Pd₂InTe₄ (palladium indium telluride) in #12; r2SCAN+rVV10; volume 27.4 Å³ per atom
CsSrP (cesium strontium phosphide) in #129; r2SCAN+rVV10; volume 38.1 Å³ per atom
CeYAs (cerium yttrium arsenide) in #139; r2SCAN; volume 24.1 Å³ per atom
Ra₂TiReO₆ (radium titanium rhenium oxide) in #164; r2SCAN+U; volume 14.4 Å³ per atom
CaAgUCl₆ (calcium silver uranium chloride) in #174; r2SCAN+rVV10; volume 22.6 Å³ per atom
intermetallic Au₄Al in #216; r2SCAN; volume 17.2 Å³ per atom [experiment: Au4Al (P213): volume 16.59 Å³/atom (diffraction)]
CuNCl in #12; r2SCAN+D3; volume 18.4 Å³ per atom
WTeSe in #8; r2SCAN+rVV10; volume 23.6 Å³ per atom
TlMgIBr2 in Pnma; r2SCAN+rVV10; volume 30.3 Å³ per atom
sodium tetraiodoaluminate (NaAlI₄) in #62; r2SCAN+rVV10; volume 39.6 Å³ per atom [experiment: volume 41.29 Å³/atom (diffraction)]
cubic cesium sodium iron chloride; PBE; volume 29.2 Å³ per atom [experiment: volume 27.64 Å³/atom (300 K, diffraction)]
ScTh2PS4 in Pbam; r2SCAN; volume 22.3 Å³ per atom